Computed values

r2SCAN+rVV10 predicts that Ba3P4(010) on top of GaAs(110) has an interfacial work of separation of 0.879 J/m², a shortest interfacial contact distance of 2.41 Å and an interface dipole potential of -1.44 eV.

r2SCAN meta-GGA gives Ca2NI (space group P6_3/mmc) a clamped-ion permittivity ε_∞ computed with the r2SCAN functional of 5.20.

r2SCAN+rVV10 with HSE06 band edges gives Al4CO4(010)/HfSiO4(110) a valence band offset E_v(Al4CO4) − E_v(HfSiO4) of 0.565 eV and a conduction band offset E_c(Al4CO4) − E_c(HfSiO4) of -1.52 eV.

r2SCAN+rVV10 with HSE06 band edges gives BaGeF6(11-20)/BaO2(110) a valence band offset E_v(BaGeF6) − E_v(BaO2) of -4.82 eV and a conduction band offset E_c(BaGeF6) − E_c(BaO2) of -0.119 eV.

r2SCAN meta-GGA predicts that a Ta3Co/ZrO2 gate stack (remark: a learned potential made the glass) has a work function of the separated electrode of 4.08 eV and an unrelaxed W_sep of 3.92 J/m².

r2SCAN+rVV10 with HSE06 band edges gives MgF2(110)/Ba2ZnBi2(110) a valence band offset E_v(MgF2) − E_v(Ba2ZnBi2) of -8.36 eV and a conduction band offset E_c(MgF2) − E_c(Ba2ZnBi2) of 1.24 eV.

r2SCAN+rVV10 predicts that Fm-3m Au(111) on I4/m XeIF7(001), fit 2 (remark: this method failed a lab check: work of separation) has an interfacial work of separation of 0.134 J/m².

r2SCAN+rVV10 with HSE06 band edges gives MgH2(101)/La2Si2O7(001) a valence band offset E_v(MgH2) − E_v(La2Si2O7) of 1.55 eV and a conduction band offset E_c(MgH2) − E_c(La2Si2O7) of -0.514 eV.

r2SCAN+rVV10 gives Ti2AlN(0001) on top of BaCO3(100) (remark: this method failed a lab check: work of separation) an interfacial work of separation of 1.55 J/m².

r2SCAN+rVV10 with HSE06 band edges predicts that BaTe(100)/CdTe(110) has a valence band offset E_v(BaTe) − E_v(CdTe) of -0.233 eV and a conduction band offset E_c(BaTe) − E_c(CdTe) of 0.520 eV.

r2SCAN+rVV10 with HSE06 band edges gives NaScO2(0001)/ZnO(0001)A, lattice match 2 a valence band offset E_v(NaScO2) − E_v(ZnO) of -0.693 eV and a conduction band offset E_c(NaScO2) − E_c(ZnO) of 2.57 eV.

r2SCAN+rVV10 with HSE06 band edges gives Nb(110) deposited on Zr-terminated SrZrO3(101) (orthorhombic perovskite type) a Schottky barrier height for electrons of 1.38 eV.

r2SCAN+rVV10 gives Mn2Au(001) on top of Si(111) a shortest interfacial contact distance of 2.32 Å and an interface dipole potential of -0.976 eV.

Experimentally, LaB3O6 (C2/c) has a volume of 10.53 Å³/atom (diffraction). r2SCAN meta-GGA predicts that delta-LaB3O6 has a volume per atom of 9 A^3/atom.

r2SCAN+rVV10 with HSE06 band edges gives Sc(0001) on KCl(001) (rock salt structure) a Schottky barrier height for electrons of 0.890 eV.

r2SCAN+rVV10 gives Fm-3m Al(100) on I-42d CuAlTe2(001), fit 3 (remark: this method failed a lab check: work of separation) an interfacial work of separation of 0.971 J/m².